DFT results

Se [P3₁21], +1.5% [0001] uniaxial strain | MACE-MPA-0+D3(BJ) (machine-learned potential) (remark: doubtful: it relaxed to a cell whose proportions differ from the given one's by over 8%) | energy relative to the unstrained structure: 0.596 meV/atom | uniaxial stress σ (positive in tension): 0.446 GPa
rhombohedral CsGeCl₃ [R3m], biaxially strained by +1.5% in the (0001) plane | DFT-PBE (remark: without LO-TO splitting) | highest-frequency Γ mode without LO–TO splitting: 230 cm-1 [measured: unstrained CsGeCl3 (R3m): highest zone-centre phonon = 237 cm⁻¹ (powder, unpolarised Raman)]